Simulation summary

Li4PCl(11-20) surface [R-3m], 4.2 Å thick film by DFT (PBEsol) => surface energy 0.41 J/m^2
ordered NiGe0.5Si0.5(100) surface [P21], 9.1 Å thick film by r2SCAN meta-GGA => work function φ 4.69 eV
MgZnSiO4 [Imma], B_Si, 1 out of 8 by DFT (PBEsol) => net magnetic moment of the simulation cell (spin only) 1 Bohr magnetons, max. atomic spin moment m_s 0.082 Bohr magnetons
PtSeTe(11-20) surface [P3m1], 5.9 Å thick film by DFT (PBE) => average nearest-neighbor distance ⟨d_NN⟩ 2.539 Å, film thickness measured between the outermost atomic centers 3.688 Å, shortest interatomic distance 2.450 Å
fcc Li(001) surface, 19.4 Å thick film by MEAM (force field) => surface energy 0.41 J/m^2
CdHgZn2S4(010) surface [Cm], 3.9 Å thick film by DFT (PBEsol) => calculated VBM–CBM gap 2.41 eV
ZrSnS2Se2 [P2/m] by PBE+D3(BJ) => ΔE_f -0.91 eV per atom
TaV2W3(010) surface [Cmmm], 6.7 Å thick film by DFT-LDA => average nearest-neighbor distance ⟨d_NN⟩ 2.622 Å, film thickness measured between the outermost atomic centers 4.617 Å, shortest interatomic distance 2.588 Å
K2MgMnF6(110) surface [C2/m], 12.4 Å thick film by r2SCAN meta-GGA => max. atomic spin moment m_s 4.208 Bohr magnetons
NiPt [R-3m] by DFT (PBE) => net magnetic moment μ 0.52 μB/atom [measured: Ni0.5Pt0.5 (alloy, Fm-3m): saturation moment per atom 0.22 μB (average moment per atom)]
Ag(110) surface, 17.6 Å thick film by LDA (VWN) => density of states within about 0.2 eV of the Fermi energy 0.282 states/eV per atom
Fe2B [I4/mcm] by PET-OMat-S (machine-learned potential) => cell volume per atom 9.0 Å³/atom [measured: volume 9.24 Å³/atom (diffraction)]